Calculated properties

| crystal | symmetry | case | theory | remark | result | measured |
|---|---|---|---|---|---|---|
| TaRh2B4 | Immm | - | DFT (PBEsol) | - | lowest optical phonon at the zone centre (negative if imaginary) 116.2 cm⁻¹ | - |
| Br6HgLaTl | P312, #149 | external pressure of 1 GPa | r2SCAN meta-GGA | - | volume 35.9 Å³ per atom | - |
| C6PbSi5 | P31m, #157 | - | DFT (PBEsol) | - | elastic Debye temperature 804.0 K | - |
| chalcopyrite AlGaN2 | - | +0.8% isotropic strain within the (100) plane | GLLB-SC | - | computed band gap 4.54 eV | - |
| I6LiRbTe | P312, #149 | - | WC | - | formation energy -0.86 eV per atom | - |
| MnO | Cmc2_1, #36 | -3% biaxial (001) strain at constant perpendicular cell length | vdW-DF-cx | - | net magnetic moment 0.00 μB per atom | - |
| GePb4Te5 | I4/mmm, #139 | - | HSE06 hybrid DFT | - | computed smallest direct gap 1.154 eV | - |
| Br2CaClSbSr2 | P4/mmm, #123 | - | r2SCAN meta-GGA | - | mean electron effective mass 0.42 electron masses | - |
| STi | P-6m2, #187 | - | DFT-LDA | - | density of states within about 0.2 eV of the Fermi level 0.220 states/eV per atom; mean Fermi velocity 2.101 10⁵ m/s | - |
| Y4OS3 | Cmmm | - | DFT (PBEsol) | without LO-TO splitting | highest zone-center phonon frequency 351 cm⁻¹ | - |
| Ag2HgTe4Zr | I-42m, #121 | - | r2SCAN meta-GGA | - | formation energy -0.38 eV per atom | - |
| PbSnTe2 | R3m, #160 | -1.2% uniaxial strain parallel to [1-100] | DFT (PBEsol) | without LO-TO splitting | highest zone-center phonon frequency 129 cm⁻¹ | unstrained Pb0.5Sn0.5Te (alloy, cubic rocksalt, Fm-3m): highest zone-centre phonon = 29.04 cm⁻¹ (5 K, inelastic neutron scattering) |
| In2SnGeS4 | P2/m | - | DFT (PBEsol) | - | density of states within about 0.2 eV of the Fermi level 0.413 states/eV per atom; shear modulus (Hill average) 23.93 GPa; Young's modulus (Hill average) 64.08 GPa; Poisson's ratio (Hill average) 0.339; longitudinal speed of sound in a polycrystal 4.312 km/s; transverse speed of sound in a polycrystal 2.127 km/s | - |
| 1T-MnSe2 | - | - | PBEsol+DMFT | - | computed band gap 0.00 eV | - |
| Ca3AlN | Pm-3m | on the lattice of Ca3GaN | SevenNet-l3i5 (machine-learned potential) | without LO-TO splitting | highest zone-center phonon frequency 358 cm⁻¹ | - |
| Fe3Hf2Ru3Sn3Ti | Imm2, #44 | fixed Hf2TiRu3Fe3Ge3 cell | HSE06 hybrid DFT | - | computed smallest direct gap 1.222 eV | - |
| NiScSn | F-43m, #216 | - | HSE06 hybrid DFT | - | density of states within about 0.2 eV of the Fermi level 0.749 states/eV per atom; mean Fermi velocity 4.131 10⁵ m/s; shear modulus (Hill average) 42.05 GPa; Young's modulus (Hill average) 111.1 GPa; elastic constant C11 184.9 GPa; elastic constant C12 62.49 GPa | - |
| CaAuLi | Imm2 | at 6 GPa | DFT-LDA | - | lowest optical phonon at the zone centre (negative if imaginary) 58.86 cm⁻¹ | - |
| ZnSiN2 | R3m | - | MS2 | - | mean electron effective mass 0.22 electron masses | - |
| GaInLi2Mg2O6 | C2, #5 | - | r2SCAN meta-GGA | - | computed smallest direct gap 3.937 eV | - |
| BaBeHP | P3m1, #156 | - | r2SCAN+D3(BJ)-ATM | - | static dielectric constant 13.9 | - |
| B4FeMn2Re | Pm, #6 | - | r2SCAN meta-GGA | - | mean distance from Mn to its 7 nearest neighbours 2.237 Å; mean distance from Re to its 7 nearest neighbours 2.253 Å | - |
| B19 WIr | Pmma | -1.5% biaxial strain in the (010) plane | vdW-DF2 | - | volume 15.9 Å³ per atom | unstrained WIr (Pmma): volume = 14.78 Å³/atom (diffraction) |
| Ca2HgTe4Zn | R3m, #160 | - | vdW-DF2 | - | formation energy -0.85 eV per atom | - |